First-principles data

1. CeTe (cerium monotelluride) (Fm-3m): r2SCAN+rVV10 atomic volume 33 Å^3/atom; vs expt.: volume = 31.95 Å³/atom (diffraction)
2. Pt31HfS32 (Imm2): r2SCAN atomic volume 19 Å^3/atom
3. Gd2Pd2In (P4/mbm): r2SCAN atomic volume 22 Å^3/atom
4. (C5H9N4)(CH3O3S)·H2O (P-1): r2SCAN+rVV10 atomic volume 9 Å^3/atom
5. MnIn17Al18P36 (Pm): r2SCANh atomic volume 23 Å^3/atom
6. BaAuZn2Ge (I4mm): r2SCAN atomic volume 22 Å^3/atom
7. RbLiNd2Mo4O16 (C2/c): r2SCAN atomic volume 14 Å^3/atom; vs expt.: volume = 14.05 Å³/atom (diffraction)
8. yavapaiite-type BaSn(PO4)2: HSE06 atomic volume 14 Å^3/atom; vs expt.: volume = 14.13 Å³/atom (293 K, diffraction)
9. Hf4GeSi7 (P-1): r2SCAN atomic volume 16 Å^3/atom
10. beta-Ga2Se3 (Cc): r2SCAN+rVV10 atomic volume 25 Å^3/atom; vs expt.: volume = 24.56 Å³/atom (diffraction)
11. Lu8FeGe3O20 (P1): HSEsol atomic volume 13 Å^3/atom
12. Ca2Ga2O2Se3 (P-3m1): HSE06 atomic volume 22 Å^3/atom
13. Ru3Al2Ge (P-3m1): r2SCAN atomic volume 13 Å^3/atom
14. Mn3Al9Ge (P6_3/mmc): r2SCAN atomic volume 15 Å^3/atom
15. Ti3Ta2C4 (P-3m1): r2SCAN atomic volume 11 Å^3/atom
16. Sc4CuGa3 (Amm2): r2SCAN atomic volume 19 Å^3/atom
17. MnV2O5 (Cmcm): r2SCAN+U atomic volume 13 Å^3/atom
18. Sc2Zr3N4 (Immm): r2SCAN atomic volume 13 Å^3/atom
19. SrNi4O8 (R-3m): r2SCAN atomic volume 13 Å^3/atom
20. MnGa35N36 (Cm): r2SCAN atomic volume 11 Å^3/atom
21. CaGdZn4 (Imm2): r2SCAN atomic volume 20 Å^3/atom
22. Hf4CuN2 (P6_3/mmc): r2SCAN atomic volume 15 Å^3/atom
23. Zn32O16TeS15 (I-4): r2SCANh atomic volume 15 Å^3/atom
24. Bi2Te2S (Pnma): r2SCAN+rVV10 atomic volume 31 Å^3/atom; vs expt.: Bi2Te2S (R-3m): volume = 32.29 Å³/atom (diffraction)